DFT results

formula & symmetry & system & method & mean atomic volume [Å³ per atom] & lab value \\
\hline
cubic Na3Sb & Fm-3m & -0.5% uniaxial strain along [001] & vdW-DF-cx & 27 & unstrained Na3Sb (P63/mmc): volume 29.48 Å³/atom (diffraction) \\
Hf$_2$RhRu & Fm-3m, no. 225 & - & LDA & 16 & - \\
barium triselenide & C2/m, no. 12 & - & PET-OMat-S+D3(BJ) (machine-learned potential) & 29 & BaSe3 (P-421m): volume 28.15 Å³/atom (diffraction) \\
IrLiPbZr & F-43m, no. 216 & - & r2SCAN & 18 & - \\
N$_4$Nb$_3$O$_4$Ta & P1, no. 1 & - & r2SCAN & 11 & - \\
MgS$_2$Zn & Pna2$_1$, no. 33 & - & r2SCAN & 21 & - \\
Cu$_2$HfRb$_2$S$_4$ & C222, no. 21 & +3% uniaxial strain along [001] & LDA+U & 23 & - \\
AlRh$_7$ & Fm-3m, no. 225 & - & r2SCAN & 14 & - \\
B$_3$In$_2$N$_5$ & I-4m2, no. 119 & - & r2SCAN & 9 & - \\
wurtzite beryllium monoxide & - & - & r2SCAN & 7 & volume 6.90 Å³/atom (diffraction) \\
AlCu$_2$GaO$_4$ & Pnnm, no. 58 & - & PET-OMAD-S (machine-learned potential) & 10 & - \\
LaRh2Si2N & I4/mmm & - & PET-OMAD-S (machine-learned potential) & 16 & - \\
SrCaZrPbO6 & R3 & +0.8% uniaxial strain along [1-100] & r2SCAN & 14 & - \\
CdSe$_2$Zn & P4/mmm, no. 123 & - & WC & 21 & - \\
Al$_6$Cu$_2$NbTi$_3$ & R3m, no. 160 & - & PBEsol & 15 & - \\
As$_3$Co$_4$La$_2$Sb & Amm2, no. 38 & - & SevenNet-0 (machine-learned potential) & 18 & - \\
NbSiC2 & P63mc & - & SevenNet-l3i5 (machine-learned potential) & 12 & - \\
SrSnSeO6 & P312 & - & r2SCAN & 14 & - \\
ClIO$_2$Tl$_2$ & Pmm2, no. 25 & - & rVV10 & 24 & - \\
CsH$_2$K$_4$RbTe$_2$ & I4/mmm, no. 139 & - & r2SCAN & 33 & - \\
CaSiTe$_4$Zn & I-4, no. 82 & - & LAK & 37 & - \\
C$_2$NO$_3$Y$_6$ & C2/m, no. 12 & at 2 GPa & SevenNet-0 (machine-learned potential) & 15 & - \\
Ge$_3$RhY & I4mm, no. 107 & - & r2SCAN & 19 & - \\
MgY2Rh2 & Immm & at 1.5 GPa & optB88-vdW & 21 & - \\
CdAlCl4 & P-1 & - & HSE06+D3(BJ) & 27 & - \\
Ge$_5$Si$_2$Sn & Cmm2, no. 35 & +1.5% biaxial strain in the (001) plane & PET-OMat-S (machine-learned potential) & 25 & - \\
KCd2BO3BrCl & R3 & - & r2SCAN & 25 & - \\
zinc carbodiimide & I-42d, no. 122 & at 2 GPa & HSE06 & 13 & ZnCN2 (I-42d) at ambient pressure: volume 13.16 Å³/atom (293 K, diffraction) \\
Ga$_2$Pt$_2$Zn & P-3m1, no. 164 & - & HSE06 & 16 & - \\
BiLa$_6$Se$_{12}$ & R-3, no. 148 & - & PBEsol & 30 & - \\
Pb$_6$S$_5$Te & C2/m, no. 12 & - & HSE06 & 28 & - \\
Nb$_2$WZr & P4/mmm, no. 123 & - & PBEsol & 18 & - \\